Calculated properties

Q: What does WC give for yttrium orthoaluminate (space group R-3c, rhombohedral) (external pressure of 2 GPa)?
A: The calculated band gap is 5.06 eV.

Task: estimate the GW (G₀W₀@PBE) result for ordered Si<sub>0.5</sub>Ge<sub>0.5</sub> (space group P-6m2, hexagonal) (under uniaxial strain of +1% in the [11-20] direction).
Answer: calculated band gap 0.70 eV
Experimentally, Si0.5Ge0.5 (alloy, amorphous) has an optical gap of 1.43 eV (film, hydrogenated a-Si,Ge:H, about 50 at.% Ge, magnetron sputtered, Tauc plot).

Task: estimate the rev-vdW-DF2 result for NiAuSn6Bi2 (space group C2) (-0.75% biaxial strain in the (010) plane).
Answer: calculated band gap 0.00 eV

Task: estimate the r2SCAN meta-GGA result for Cs1 Pt3 Rb1 S4 (space group Cmmm, orthorhombic).
Answer: calculated band gap 1.73 eV

Q: What does PBE+D3 give for ordered AlTe<sub>0.25</sub>Se<sub>0.25</sub>S<sub>0.5</sub> (space group P3m1, trigonal) (P3m1 ordering, 12% unlike pairs)?
A: The calculated band gap is 0.36 eV.

Q: What does HSE06@PBE give for K1 La1 O6 Sn2 (space group Amm2, orthorhombic) (ε<sub>biax</sub> = -2% in the (010) plane)?
A: The calculated band gap is 3.02 eV.

Task: estimate the DFT (PBEsol) result for SnGeSi6 (space group P-42m) (+1.5% uniaxial strain along [110]) (remark: doubtful: the gap is so narrow that the bands may be crossed or inverted).
Answer: calculated band gap 0.05 eV

Task: estimate the PBE0 result for Ge2ZrTiO6 (space group I4mm).
Answer: calculated band gap 3.15 eV

Task: estimate the DFT (PBEsol) result for Li1 Nb1 Se3 (space group C2, monoclinic).
Answer: calculated band gap 0.00 eV

Q: What does PBE0@PBE give for silica (space group I4<sub>1</sub>/amd, tetragonal)?
A: The calculated band gap is 8.95 eV.
When SiO2 (quartz, P3121) is measured, the band gap is 9.0 eV (approximate).

Task: estimate the rev-vdW-DF2 result for ordered Hf<sub>0.25</sub>Zr<sub>0.25</sub>Ti<sub>0.5</sub>Se<sub>2</sub> (space group P3m1, trigonal) (ε<sub>biax</sub> = +1% in the (0001) plane).
Answer: calculated band gap 0.00 eV

Task: estimate the rev-vdW-DF2 result for Sr2TiNbO6 (space group P4/mmm) (-2% biaxial strain in the (001) plane).
Answer: calculated band gap 0.00 eV

Q: What does r2SCAN meta-GGA give for Ag1 Co2 Ir1 (space group P3m1, trigonal)?
A: The calculated band gap is 0.00 eV.

Task: estimate the rev-vdW-DF2 result for ordered PdTe<sub>0.5</sub>Se<sub>1.5</sub> (space group Pc, monoclinic).
Answer: calculated band gap 0.00 eV

Task: estimate the LAK result for Hg1 Pb3 Se4 (space group R-3m, rhombohedral).
Answer: calculated band gap 0.71 eV

Task: estimate the HSE06@PBE result for CuAu-ordered GaP<sub>0.5</sub>As<sub>0.5</sub> (ε<sub>biax</sub> = -0.5% in the (001) plane).
Answer: calculated band gap 1.62 eV
When unstrained GaP0.5As0.5 (alloy, F-43m) is measured, the band gap is 2.0 eV (300 K).